GGA-PBE predicts that NaH (Fm-3m) has an incompressibility of 23 GPa. Experiment gives NaH (Fm-3m) a bulk modulus of 19.4 GPa (powder, high-pressure X-ray diffraction).
MACE-MPA-0 (machine-learned potential) predicts that orthorhombic InGaNAs (Pmm2) (remark: doubtful: it relaxed to a cell whose proportions differ from the given one's by over 8%) has an incompressibility of 75 GPa.
PBE+D3(BJ) gives brucite MgH2O2 (P-3m1) (+1% uniaxial strain along [11-20]) an incompressibility of 56 GPa. Experimentally, unstrained MgH2O2 (P-3m1) has a bulk modulus of 46 GPa (Brillouin scattering).
GGA-PBEsol gives trigonal ordered In₀.₅Al₀.₅P (P3m1) (+1.6% biaxial strain in the (0001) plane) an incompressibility of 68 GPa.
GGA-PBEsol predicts that tetragonal LaAgSb₂ (P4/nmm) has an incompressibility of 71 GPa. As measured, LaAgSb2 (P4/nmm) has a bulk modulus of 74 GPa (powder, synchrotron XRD in a diamond anvil cell).
PET-OMAD-S (machine-learned potential) predicts that tetragonal Ag₂AlGaTe₄ (I4̄) has an incompressibility of 47 GPa.
MACE-MPA-0 (machine-learned potential) predicts that tetragonal ordered Sc₀.₅In₀.₅N (P4/nmm) has an incompressibility of 165 GPa.
GGA-PBEsol gives cubic Sr₂Si an incompressibility of 31 GPa.
PET-OMAD-S (machine-learned potential) gives tetragonal Cu₂AlGaSe₄ (I4̄) an incompressibility of 69 GPa.
GGA-PBEsol gives trigonal ordered Mg₀.₅Zn₀.₅Se (P3m1) an incompressibility of 55 GPa.
GGA-PBEsol predicts that tetragonal InAl₂N₃ (I4̄m2) has an incompressibility of 177 GPa.
r²SCAN gives trigonal HfMoN (P3m1) an incompressibility of 237 GPa.
GGA-PBEsol predicts that cubic ordered Cs₀.₇₅Na₀.₂₅I (Pm3̄m) has an incompressibility of 11 GPa.
GGA-PBEsol predicts that rhombohedral InBPSb (R3m) has an incompressibility of 77 GPa.
GGA-PBEsol predicts that zinc-blende AlAs (F4̄3m) has an incompressibility of 72 GPa. In experiments on AlAs (F-43m), the bulk modulus is 77 GPa (zincblende).
GGA-PBEsol gives L12 TaCo₃ an incompressibility of 274 GPa.
GGA-PBEsol gives hexagonal ScCdGe (P6₃mc) an incompressibility of 82 GPa.
GGA-PBE predicts that L10 PtZn has an incompressibility of 175 GPa.
GGA-PBEsol predicts that MoSi3C4 (P3m1) has an incompressibility of 224 GPa.
GGA-PBEsol gives TaRuRhAl (P4mm) an incompressibility of 235 GPa.
EAM (force field) predicts that trigonal TaMo₂ (P3̄m1) has an incompressibility of 245 GPa.
GGA-PBEsol gives rhombohedral TlYTe₂ (R3̄m) an incompressibility of 36 GPa.
GGA-PBEsol gives HfMoC (P3m1) an incompressibility of 222 GPa.
GGA-PBEsol gives rhombohedral MgCN₂ (R3̄m) an incompressibility of 102 GPa.
LDA gives tetragonal ordered Mg₀.₅Zn₀.₅Te (P4̄m2) an incompressibility of 46 GPa.
GGA-PBEsol predicts that orthorhombic HfFeSi (Pnma) has an incompressibility of 198 GPa.
GGA-PBEsol gives cubic YP (Fm3̄m) an incompressibility of 91 GPa.
GGA-PBEsol predicts that monoclinic ordered Mg₀.₂₅Zn₀.₇₅Se (Cm) has an incompressibility of 60 GPa.
GGA-PBEsol predicts that rhombohedral PbMgSe₂ (R3̄m) has an incompressibility of 59 GPa.
GGA-PBEsol gives wurtzite CdS an incompressibility of 62 GPa. Measurements on it find a bulk modulus of 59 GPa (hexagonal, 293 K, polycrystal average from single-crystal data).
GGA-PBEsol predicts that antiperovskite Sr₃NSb (Pm3̄m) has an incompressibility of 51 GPa.
GGA-PBEsol gives cubic MgZnAl₄O₈ (F4̄3m) an incompressibility of 197 GPa.